First-principles data

Pd₃Co₂MnTi₃Zr₃ (space group Cmm2); hybrid DFT (HSE06); DOS within ~0.4 eV of EF 0.470 states/eV per atom; excess enthalpy over a mechanical mixture of P4mm ZrTiCoPd and P4mm ZrTiMnPd -9.808 meV atom⁻¹
B2 RuAl (space group Pm-3m); DFT (PBEsol); DOS within ~0.4 eV of EF 0.762 states/eV per atom; G_VRH 115.9 GPa; Young's modulus (Voigt–Reuss–Hill average) 295.9 GPa; elastic stiffness constant C11 340.4 GPa; elastic stiffness constant C12 160.3 GPa; elastic stiffness constant C44 137.3 GPa [expt.: shear modulus = 106 GPa (polycrystal, experimental column of Table 8), Young's modulus = 271 GPa (polycrystal, experimental column of Table 8)]